{"formula": "silica", "sg": "#20", "xc": "r²SCAN+D4", "remark": "without LO-TO splitting", "top optical phonon [cm-1]": 1262, "measured": "SiO2 (P42/mnm): highest zone-centre phonon = 966.2 cm⁻¹ (Raman)"}
{"formula": "SrPdSi3", "sg": "I4mm", "xc": "DFT (PBEsol)", "energy of formation [eV/atom]": -0.61}
{"formula": "CuInPd2", "sg": "#225", "xc": "HSE06 hybrid DFT", "volume [Å³/atom]": 15.5}
{"formula": "CdCsLiO2", "sg": "#156", "xc": "MVS", "mean electron mass [m_e]": 0.36}
{"formula": "CdOSZn", "sg": "#129", "xc": "DFT (PBEsol)", "density [g/cm³]": 5.756, "mean distance to the nearest neighbour [Å]": 2.289, "lattice constant a [Å]": 3.812, "lattice constant c [Å]": 8.969, "mean distance from the Zn site to its 4 nearest neighbours [Å]": 1.988}
{"formula": "ordered Cd0.4Hg0.4Zn0.2Se", "sg": "#160", "xc": "DFT (PBEsol)", "lowest optical phonon at the zone centre (negative if imaginary) [cm⁻¹]": 19.41}
{"formula": "CaGa2Zn", "sg": "#166", "xc": "DFT-LDA", "density of states within about 0.2 eV of the Fermi level [states/eV per atom]": 0.320, "mean Fermi velocity [10⁵ m/s]": 8.079}
{"formula": "D03 triiron aluminide", "case": "+3.6% biaxial strain in the (111) plane", "xc": "DFT-LDA", "volume [Å³/atom]": 11.7}
{"formula": "SiSSe", "sg": "C2/m", "case": "-3% biaxial strain in the (001) plane", "xc": "rVV10", "lowest optical phonon at the zone centre (negative if imaginary) [cm⁻¹]": 65.46}
{"formula": "MgLaCuZn", "sg": "F-43m", "xc": "HSE06 hybrid DFT", "theoretical band gap [eV]": 0.00}
{"formula": "Al2CdTe4", "sg": "#111", "xc": "HLE16", "mean electronic relative permittivity": 6.078, "long-wavelength refractive index (mean over directions)": 2.465}
{"formula": "H2As2ZrO6", "sg": "P-3", "xc": "rVV10", "shear modulus (Hill average) [GPa]": 28.31, "Young's modulus (Hill average) [GPa]": 66.73, "elastic constant C11 [GPa]": 94.55, "elastic constant C12 [GPa]": -3.49, "elastic constant C13 [GPa]": 26.53, "elastic constant C33 [GPa]": 36.57}
{"formula": "Ga2Ni4TiY", "sg": "#187", "xc": "r²SCAN+rVV10", "density of states within about 0.2 eV of the Fermi level [states/eV per atom]": 0.693}
{"formula": "AgAl2AuO4", "sg": "#187", "case": "at 10 GPa", "xc": "DFT (PBEsol)", "lowest optical phonon at the zone centre (negative if imaginary) [cm⁻¹]": 51.21, "mean lattice thermal conductivity at 300 K [W/(m K)]": 56.11, "lattice thermal conductivity across the c axis at 300 K [W/(m K)]": 65.56, "lattice thermal conductivity along the c axis at 300 K [W/(m K)]": 37.21, "mean lattice thermal conductivity at 300 K with a single isotope of each element [W/(m K)]": 56.53}
{"formula": "MoP2", "sg": "C2/m", "xc": "AM05", "density of states within about 0.2 eV of the Fermi level [states/eV per atom]": 0.216}
{"formula": "ClF2Li", "sg": "#194", "xc": "DFT (PBEsol)", "mean electron mass [m_e]": 0.92}
{"formula": "Pb2STe4Zn3", "sg": "#160", "xc": "r2SCAN meta-GGA", "hole mass (harmonic mean over directions) [m_e]": 0.335}
{"formula": "SrPdH2", "sg": "R-3m", "case": "on the lattice of BaPdH2", "xc": "HSE06 hybrid DFT", "theoretical smallest direct gap [eV]": 1.821}
{"formula": "AgLaYZn", "sg": "#216", "xc": "r2SCAN meta-GGA", "electron-phonon coupling constant λ": 0.570, "electrons' mean free path at 300 K [nm]": 3.404}
{"formula": "TiTaIn2", "sg": "P4/mmm", "xc": "r2SCAN meta-GGA", "energy of formation [eV/atom]": -0.06}
{"formula": "4H-silicon carbide", "sg": "#186", "case": "-1.5% biaxial strain in the (11-20) plane", "xc": "r2SCAN meta-GGA", "lattice constant a [Å]": 3.046, "lattice constant c [Å]": 9.923, "density [g/cm³]": 3.307, "mean distance to the nearest neighbour [Å]": 1.863, "shortest distance from Si to its first shell of neighbours [Å]": 1.862, "longest distance from Si to its first shell of neighbours [Å]": 1.876, "measured": "unstrained SiC (4H, P63mc): a = 3.08 Å (may contain about 1 at% Al, X-ray diffraction), density = 3.2 g/cm³"}
{"formula": "AsIn5N2P2", "sg": "#160", "xc": "MACE-MPA-0 (machine-learned potential)", "volume [Å³/atom]": 22.7}
{"formula": "lithium azide", "sg": "#166", "xc": "DFT (PBEsol)", "volume [Å³/atom]": 10.9}
{"formula": "As2C2TaTi3", "sg": "#156", "xc": "PET-OMat-S (machine-learned potential)", "elastic constant C44 [GPa]": 156.7, "Poisson's ratio (Hill average)": 0.241, "longitudinal speed of sound in a polycrystal [km/s]": 6.536, "transverse speed of sound in a polycrystal [km/s]": 3.819, "elastic Debye temperature [K]": 528.1}